Calculated properties

Within r2SCAN, a neutral As-on-Sb antisite (site 2 of 2) in Al4As3Sb (P3m1) (64-atom cell) is found to have an avg. 1NN radial relaxation around the defect (+ outward, − inward) of -0.134 Å and a largest displacement magnitude among host-lattice atoms of 0.192 Å.
Ti substituting for In (Ti_In) in AlInCu₂S₂Se₂ (P1) (1 of 4 replaced) was studied in PBEsol+SOC, where its total magnetic moment per cell equals 0.989 μ_B, its highest spin moment of any atom equals 0.831 μ_B and its magnitude of the largest atomic orbital magnetic moment equals 0.029 μ_B.
A neutral Te monovacancy (V_Te) (site 2 of 6) in CdHg₅Te₆ (cadmium mercury telluride) (Pm) (calculated in a cell of 24 atoms) was studied in SCAN+rVV10, where its calculated E_LUMO − E_HOMO equals 0.051 eV.
Within HSE06, a neutral Sc vacancy in Y5ScAl4 (P4/mmm) (40-atom cell) is found to have a density of electronic states g(E) within roughly 0.4 eV on either side of the Fermi level of 0.496 states/eV per atom.
Within r2SCAN, VMo intermetallic (P4/nmm) is found to have an atomic volume of 14.3 Å3/atom.
Within BEEF-vdW, a neutral Fe vacancy in Zr2Fe3Ni (P63/mmc) (36-atom cell) (remark: doubtful) is found to have a density of electronic states g(E) within roughly 0.4 eV on either side of the Fermi level of 1.020 states/eV per atom, a spin polarisation in the vicinity of the Fermi level of 2.98 %, a total magnetic moment per cell of 1.307 μ_B and a highest spin moment of any atom of 1.666 μ_B.
The (10-10) face of HfAuAl intermetallic (P-62m) (17.5 Å thick layer) was studied in HSE06, where its calculated energy gap equals 0.00 eV.
Within r2SCAN, the (010) face of Sc₆SbSe₅ (C2/m) (11.6 Å thick layer) is found to have a work function Φ of 3.04 eV.
Within r2SCAN, SrMg₆Zn₄ intermetallic (P-6m2) is found to have a density of electronic states g(E) within roughly 0.4 eV on either side of the Fermi level of 0.353 states/eV per atom.
Within HSE06@PBE, YAuO₂ (yttrium gold oxide) (P6₃/mmc) is found to have a calculated largest gap near E_F of 3.485 eV and a calculated E_LUMO − E_HOMO of 3.485 eV.
Within r2SCAN+SOC, vanadium substituting for W (next to 2 S and 4 Se) in W₃TaS₅Se₃ (Pm) (1 of 6 replaced) (remark: doubtful: it includes the strain energy of another functional's geometry) is found to have an energy of substitution of -0.44 eV.
The (110) face of B3 lithium chloride (3.8 Å thick layer) was studied in LDA, where its electron affinity (EA) equals 2.06 eV.
Sn substituting for Si (Sn_Si) (site 1 of 3) in PtNi₂Si₃ (platinum nickel silicide) (R3m) (1 of 12 replaced) was studied in optB88-vdW (remark: doubtful: it includes the strain energy of another functional's geometry), where its energy of substitution equals 0.62 eV.
ZnCd₂S₂Se (P3m1) was studied in LDA, where its calculated largest gap near E_F equals 0.393 eV and its calculated E_LUMO − E_HOMO equals 0.393 eV.
In₂Au₆SnSb (indium gold tin antimonide) (Pmm2) was studied in r2SCAN, where its formation enthalpy equals -0.13 eV atom⁻¹.
Within HSEsol, the (010) face of K₂ThAu₂Te₄ (potassium thorium gold telluride) (C2/m) (9.1 Å thick layer) is found to have a calculated energy gap of 1.53 eV.
Hf2Ti3Si4 (P21/c) was studied in HLE17, where its density of electronic states g(E) within roughly 0.4 eV on either side of the Fermi level equals 0.664 states/eV per atom.
Within EAM (force field), the (001) face of TiAl₂ intermetallic (I4₁/amd) (12.1 Å thick layer) is found to have a surface formation energy of 1.09 J m-2.
Within rev-vdW-DF2, In substituting for Zn (In_Zn) (next to 4 Al, 4 Ta and 4 Zn) in Ta₂Zn₃Al₃ intermetallic (Pmmm) (1 of 12 replaced) (remark: doubtful: it includes the strain energy of another functional's geometry) is found to have an energy of substitution of 1.10 eV.
Within DD-r2SCANH, SnMnAgTlBr₆ (R3) is found to have a calculated energy gap of 3.54 eV.
The (11-20) face of CrTiHfN₃ (chromium titanium hafnium nitride) (P3m1) (4.6 Å thick layer) was studied in r2SCAN (remark: not the ground state; doubtful), where its work function Φ equals 3.83 eV.
NbFeS₅ (niobium iron sulfide) (P2₁/m) was studied in HSEsol (remark: doubtful: the cell's symmetry or starting geometry may have kept it from a lower structure), where its magnetic moment equals 0.17 μB per atom.
Within PBEsol, cubic antiperovskite Ca₃GeO is found to have an atomic volume of 20.5 Å3/atom. Experimentally, it has a volume of 21.14 Å³/atom (diffraction).
Cd substituting for vanadium (Cd_V) in 1T-vanadium disulfide (1 of 9 replaced) was studied in r2SCAN+D3(BJ), where its unit cell dimension a equals 3.314 Å, its c lattice constant equals 5.622 Å, its mean dopant–neighbour distance over the 6 closest atoms equals 2.550 Å and its volume change per atom equals 2.774 %.